formula	symmetry	case	functional	calculated E_g (direct) [eV]	measured
orthorhombic Si2CN4	Aea2, #41	-	LMBJ	6.115	-
orthorhombic AgGaSTe	I212121, #24	-	LC-ωPBE	6.084	-
monoclinic TiPt2Se5Te	Cm, #8	on the lattice of ZrPt2Se5Te	optB88-vdW	0.278	-
orthorhombic strontium monoaluminate (SrAl2O4)	Ama2, #40	-	PBEsol	3.878	SrAl2O4 (P21): optical gap = 6.5 eV (onset of fundamental absorption in VUV spectra)
orthorhombic Ga4S4TeSe	Imm2, #44	-	HSE06	3.109	-
BaSrPb	F-43m	-	LC-ωPBE	4.522	-
tetragonal In2Al2P3As	P-4m2, #115	+3% uniaxial strain along [110]	DD-r2SCANH	2.029	-
RbGeSbBr6	P312	+2% uniaxial strain along [0001]	PBEsol	2.638	-
orthorhombic tetraarsenic triselenide (As4Se3)	Pnma, #62	-	LDA	0.859	-
SrAl2C2	P-3m1	+0.8% biaxial strain in the (0001) plane	LDA	1.312	-
cubic tricopper phosphide (Cu3P)	Pm-3m, #221	-	HSE06	1.442	-
orthorhombic Sc2Se2Te	Immm, #71	at 2 GPa	LAK	1.602	-